Computed values

compound, symmetry, case, functional, remark, result, observed
InBAlN3, P21, -, PET-OMat-S+D3(BJ) (machine-learned potential), -, shear modulus (Hill average) 128.9 GPa; Young's modulus (Hill average) 322.2 GPa; Poisson's ratio (Hill average) 0.250; longitudinal speed of sound in a polycrystal 8.438 km/s; transverse speed of sound in a polycrystal 4.872 km/s; elastic Debye temperature 749.5 K, -
GaIn2N3, P-3m1, lattice fixed to that of AlIn2N3, PET-OMAD-S (machine-learned potential), -, shear modulus (Hill average) 111.5 GPa; Young's modulus (Hill average) 284.5 GPa; elastic constant C11 362.3 GPa; elastic constant C12 160.1 GPa; elastic constant C13 110.3 GPa; elastic constant C33 414.8 GPa, -
PdNi2, I4/mmm, -, EAM (force field), -, shear modulus (Hill average) 54.15 GPa; Young's modulus (Hill average) 145.1 GPa; elastic constant C11 239.5 GPa; elastic constant C12 84.17 GPa; elastic constant C13 132.6 GPa; elastic constant C33 180.5 GPa, -
fluorite-type PtSn2, -, -, MACE-MPA-0 (machine-learned potential), -, shear modulus (Hill average) 23.66 GPa; Young's modulus (Hill average) 64.86 GPa; elastic constant C11 132.1 GPa; elastic constant C12 59.41 GPa; elastic constant C44 17.63 GPa, -
ordered InP0.75Sb0.25, P3m1, lattice fixed to that of In4As3Sb, PBE, -, shear modulus (Hill average) 23.38 GPa; Young's modulus (Hill average) 56.87 GPa; elastic constant C11 65.15 GPa; elastic constant C12 21.31 GPa; elastic constant C13 12.30 GPa; elastic constant C33 78.77 GPa, -
InGaAlSb3, P3m1, -, PET-OMat-S (machine-learned potential), -, shear modulus (Hill average) 22.18 GPa; Young's modulus (Hill average) 56.64 GPa; elastic constant C11 74.92 GPa; elastic constant C12 27.45 GPa; elastic constant C13 23.22 GPa; elastic constant C33 83.26 GPa, -
ScIn3O6, R3, -, PET-OMat-S (machine-learned potential), -, shear modulus (Hill average) 63.29 GPa; Young's modulus (Hill average) 167.0 GPa; elastic constant C11 265.7 GPa; elastic constant C12 133.5 GPa; elastic constant C13 103.3 GPa; elastic constant C33 201.3 GPa, -
ordered KCaAs0.5P0.5, P4mm, -, MACE-MPA-0 (machine-learned potential), -, shear modulus (Hill average) 10.13 GPa; Young's modulus (Hill average) 26.56 GPa; elastic constant C11 47.14 GPa; elastic constant C12 6.70 GPa; elastic constant C13 16.37 GPa; elastic constant C33 37.51 GPa, -
Ti3CN2, P-3m1, -, GFN1-xTB (tight binding), -, shear modulus (Hill average) 112.7 GPa; Young's modulus (Hill average) 293.0 GPa; elastic constant C11 400.5 GPa; elastic constant C12 168.4 GPa; elastic constant C13 165.4 GPa; elastic constant C33 402.3 GPa, -
BiIn2GaO6, R3, -, MACE-MPA-0 (machine-learned potential), -, shear modulus (Hill average) 51.49 GPa; Young's modulus (Hill average) 136.6 GPa; elastic constant C11 232.4 GPa; elastic constant C12 127.0 GPa; elastic constant C13 80.15 GPa; elastic constant C33 170.0 GPa, -
GeCSe4, Cc, -, MACE-MPA-0 (machine-learned potential), -, shear modulus (Hill average) 6.74 GPa; Young's modulus (Hill average) 17.22 GPa; Poisson's ratio (Hill average) 0.277; longitudinal speed of sound in a polycrystal 2.376 km/s; transverse speed of sound in a polycrystal 1.320 km/s; elastic Debye temperature 143.0 K, -
fcc metallic silver, -, -, GFN1-xTB (tight binding), -, shear modulus (Hill average) 23.81 GPa; Young's modulus (Hill average) 66.72 GPa; elastic constant C11 132.3 GPa; elastic constant C12 102.3 GPa; elastic constant C44 32.46 GPa, "shear modulus = 28.6 GPa, Young's modulus = 82.7 GPa (293 K, isotropic aggregate), C11 = 124 GPa (A1, single crystal, 298 K, adiabatic), C12 = 89.4 GPa (single crystal), C44 = 46.1 GPa"
Cu2InAlS4, P-3m1, -, SevenNet-l3i5 (machine-learned potential), -, shear modulus (Hill average) 15.94 GPa; Young's modulus (Hill average) 44.25 GPa; elastic constant C11 76.39 GPa; elastic constant C12 35.34 GPa; elastic constant C13 52.61 GPa; elastic constant C33 251.2 GPa, -
ordered In1.5Ga0.5NAs, Pmm2, -, PET-MAD-S 1.6 (machine-learned potential), -, shear modulus (Hill average) 37.50 GPa; Young's modulus (Hill average) 98.75 GPa; Poisson's ratio (Hill average) 0.317; Vickers hardness (empirical estimate) 5.662 GPa; longitudinal speed of sound in a polycrystal 4.776 km/s; transverse speed of sound in a polycrystal 2.473 km/s, -
Ba2ZrSnO6, P4/mmm, -, PBEsol, -, shear modulus (Hill average) 96.18 GPa; Young's modulus (Hill average) 240.1 GPa; elastic constant C11 286.9 GPa; elastic constant C12 107.4 GPa; elastic constant C13 85.19 GPa, -
LaVMo2, P2/m, -, PET-OMat-S (machine-learned potential), -, shear modulus (Hill average) 29.71 GPa; Young's modulus (Hill average) 80.00 GPa; Poisson's ratio (Hill average) 0.347; longitudinal speed of sound in a polycrystal 4.006 km/s; transverse speed of sound in a polycrystal 1.941 km/s; elastic Debye temperature 238.9 K, -
CoPtNi2, R-3m, -, PET-OMat-S (machine-learned potential), -, shear modulus (Hill average) 97.51 GPa; Young's modulus (Hill average) 253.6 GPa; elastic constant C11 382.9 GPa; elastic constant C12 151.7 GPa; elastic constant C13 119.5 GPa; elastic constant C33 359.8 GPa, -
KBiNb2O6, Pmm2, -, MACE-MPA-0 (machine-learned potential), -, shear modulus (Hill average) 53.74 GPa; Young's modulus (Hill average) 139.4 GPa; Poisson's ratio (Hill average) 0.297; longitudinal speed of sound in a polycrystal 5.422 km/s; transverse speed of sound in a polycrystal 2.914 km/s; elastic Debye temperature 402.9 K, -
CoAlCu2, P4mm, -, MACE-MPA-0 (machine-learned potential), -, shear modulus (Hill average) 52.29 GPa; Young's modulus (Hill average) 140.8 GPa; elastic constant C11 166.7 GPa; elastic constant C12 147.3 GPa; elastic constant C13 135.1 GPa; elastic constant C33 207.4 GPa, -
TiTa2Co9, P4/mmm, -, PET-OMat-S (machine-learned potential), -, shear modulus (Hill average) 110.6 GPa; Young's modulus (Hill average) 283.6 GPa; elastic constant C11 301.6 GPa; elastic constant C12 175.8 GPa; elastic constant C13 174.3 GPa; elastic constant C33 300.2 GPa, -
InGa2SbAs2, P3m1, -, MACE-MPA-0 (machine-learned potential), -, shear modulus (Hill average) 24.22 GPa; Young's modulus (Hill average) 62.71 GPa; elastic constant C11 88.58 GPa; elastic constant C12 34.00 GPa; elastic constant C13 28.47 GPa; elastic constant C33 98.65 GPa, -
Ga5BP6, Cm, -, PET-MAD-S 1.6 (machine-learned potential), -, shear modulus (Hill average) 60.91 GPa; Young's modulus (Hill average) 148.6 GPa; Poisson's ratio (Hill average) 0.220; Vickers hardness (empirical estimate) 9.197 GPa; longitudinal speed of sound in a polycrystal 6.458 km/s; transverse speed of sound in a polycrystal 3.869 km/s, -
In2GaAlO6, P-6m2, -, PBEsol, -, shear modulus (Hill average) 83.31 GPa; Young's modulus (Hill average) 218.3 GPa; elastic constant C11 289.4 GPa; elastic constant C12 152.6 GPa; elastic constant C13 136.0 GPa, -
Ba3SiO, Pm-3m, -, SevenNet-0 (machine-learned potential), -, shear modulus (Hill average) 15.21 GPa; Young's modulus (Hill average) 40.61 GPa; elastic constant C11 66.13 GPa; elastic constant C12 28.63 GPa; elastic constant C44 13.21 GPa; Poisson's ratio (Hill average) 0.335, -
SnSrTi2O6, P4/mmm, -, PBE, -, shear modulus (Hill average) 96.12 GPa; Young's modulus (Hill average) 243.3 GPa; elastic constant C11 300.9 GPa; elastic constant C12 108.8 GPa; elastic constant C13 109.3 GPa, -
CsLaTe2, R-3m, -, MACE-MPA-0+D3(BJ) (machine-learned potential), -, shear modulus (Hill average) 15.30 GPa; Young's modulus (Hill average) 38.61 GPa; elastic constant C11 50.54 GPa; elastic constant C12 15.56 GPa; elastic constant C13 17.42 GPa; elastic constant C33 41.79 GPa, -
Ba2CaTi3O9, P4/mmm, -, rigid-ion Morse (force field), -, shear modulus (Hill average) 89.45 GPa; Young's modulus (Hill average) 227.5 GPa; elastic constant C11 240.1 GPa; elastic constant C12 135.5 GPa; elastic constant C13 127.0 GPa; elastic constant C33 237.2 GPa, -
zinc-blende indium monoarsenide, -, -, PBEsol, -, shear modulus (Hill average) 26.54 GPa; Young's modulus (Hill average) 68.68 GPa; elastic constant C11 78.54 GPa; elastic constant C12 44.09 GPa; elastic constant C44 35.46 GPa; Poisson's ratio (Hill average) 0.294, "shear modulus = 29.5 GPa (isotropic average of measured elastic constants), Young's modulus = 74 GPa, C11 = 83.3 GPa (single crystal, 300 K), C12 = 45.26 GPa, C44 = 39.59 GPa, Poisson's ratio = 0.3"
MgZn5O6, R3, -, SevenNet-0 (machine-learned potential), -, shear modulus (Hill average) 40.49 GPa; Young's modulus (Hill average) 110.1 GPa; elastic constant C11 186.6 GPa; elastic constant C12 111.2 GPa; elastic constant C13 94.84 GPa; elastic constant C33 200.7 GPa, -
MgCr2O4 (magnesium chromite), I41/amd, -, PET-OMat-S+D3(BJ) (machine-learned potential), doubtful, shear modulus (Hill average) 82.05 GPa; Young's modulus (Hill average) 212.3 GPa; Poisson's ratio (Hill average) 0.294; longitudinal speed of sound in a polycrystal 8.123 km/s; transverse speed of sound in a polycrystal 4.390 km/s; elastic Debye temperature 661.7 K, -
zinc-blende copper monoxide, -, -, PET-MAD-S 1.6 (machine-learned potential), -, shear modulus (Hill average) 16.59 GPa; Young's modulus (Hill average) 48.21 GPa; elastic constant C11 174.8 GPa; elastic constant C12 167.3 GPa; elastic constant C44 39.13 GPa; Poisson's ratio (Hill average) 0.453, "CuO (C2/c): shear modulus = 47 GPa (polycrystal, measured elastic data extrapolated to full density), Young's modulus = 125 GPa (polycrystal, measured elastic data extrapolated to full density), Poisson's ratio = 0.31 (polycrystal, measured elastic data extrapolated to full density)"
MnPtNi6, Pmm2, -, MACE-MPA-0 (machine-learned potential), -, shear modulus (Hill average) 77.11 GPa; Young's modulus (Hill average) 203.7 GPa; Poisson's ratio (Hill average) 0.321; longitudinal speed of sound in a polycrystal 5.261 km/s; transverse speed of sound in a polycrystal 2.703 km/s; elastic Debye temperature 395.4 K, -